Simulation summary

## InGaSbAs (space group Cm), at 0.5 GPa
SevenNet-l3i5 (machine-learned potential) results
average volume per atom: 29.5 Å³/atom

## wurtzite cadmium telluride
r2SCAN meta-GGA results
average volume per atom: 35.3 Å³/atom
experiment: CdTe (F-43m): volume 34.01 Å³/atom (diffraction)

## tetragonal Ca3 Y1 (space group P4/nmm)
optPBE-vdW results
average volume per atom: 38.8 Å³/atom

## cubic Al1 Ba1 Br6 (space group Fm-3m), P = 6 GPa
DFT-LDA results
average volume per atom: 35.7 Å³/atom

## Ba2ZnAsBi (space group Cmc21)
DFT (PBEsol) results
average volume per atom: 33.1 Å³/atom

## spinel ZnTi₂O₄, (111) biaxial strain, ε = +1%
PET-MAD-S 1.6 (machine-learned potential) results
average volume per atom: 10.8 Å³/atom

## cubic Ag1 Pd2 Zn1 (space group Fm-3m), relaxed from I4/mmm
optB88-vdW results
average volume per atom: 15.7 Å³/atom

## orthorhombic S2 Se1 Te1 Zn4 (space group Fmm2)
Stillinger-Weber (force field) results
average volume per atom: 22.8 Å³/atom

## tetragonal As3 Be4 Cs1 (space group P4/mmm), uniaxial [001] strain of +3%
PBEsol+D3 results
average volume per atom: 18.3 Å³/atom

## cubic Bi2 Cs1 (space group Fd-3m)
DFT (PBEsol) results
average volume per atom: 37.0 Å³/atom

## Nb2MoTe6 (space group C2/m)
rev-vdW-DF2 results
average volume per atom: 26.5 Å³/atom

## half-Heusler HfIrSb
DFT (PBEsol) results
average volume per atom: 20.5 Å³/atom

## monoclinic indium niobate (space group C2/c)
SevenNet-0+D3(BJ) (machine-learned potential) results
average volume per atom: 12.1 Å³/atom
experiment: InNbO4 (P2/c): volume 11.96 Å³/atom (diffraction)

## monoclinic Cd2 In3 Nb1 Zn1 (space group C2/m)
MACE-MPA-0 (machine-learned potential) results
average volume per atom: 22.5 Å³/atom

## tetragonal tantalum hemicarbide (space group I4/mcm)
MACE-MPA-0 (machine-learned potential) results
average volume per atom: 13.0 Å³/atom
experiment: Ta2C (P-3m1): volume 13.77 Å³/atom (293 K, diffraction)

## Ni2ZrTi (space group C2/m), at 7.5 GPa
DFT (PBEsol) results
average volume per atom: 14.1 Å³/atom

## monoclinic Ga2 Li2 S3 Te1 (space group C2)
SevenNet-0 (machine-learned potential) results
average volume per atom: 22.6 Å³/atom

## stannite Cu₂CdSiTe₄
DFT-LDA results
average volume per atom: 27.1 Å³/atom

## tetragonal Al5 As4 Sb1 (space group I-4), uniaxial [001] strain of +2.25%
vdW-DF2 results
average volume per atom: 26.4 Å³/atom

## cubic Ag1 Mn1 Rh1 Sn1 (space group F-43m)
MS1 results
average volume per atom: 16.3 Å³/atom

## LaTaO4 (space group Pbca), -2.4% biaxial strain in the (001) plane
DFT (PBEsol) results
average volume per atom: 13.4 Å³/atom
experiment: unstrained LaTaO4 (Pbca): volume 13.66 Å³/atom (diffraction)

## monoclinic Ag2 Ni2 W1 (space group C2/m), (001) biaxial strain, ε = -2%
DFT (PBEsol) results
average volume per atom: 13.8 Å³/atom

## ZrMnGe (space group P-62m), spins parallel
AM05 results
average volume per atom: 16.0 Å³/atom

## monoclinic Ag1 As2 Na5 S8 (space group Pm), uniaxial [010] strain of +1.5%
DFT (PBEsol) results
average volume per atom: 25.5 Å³/atom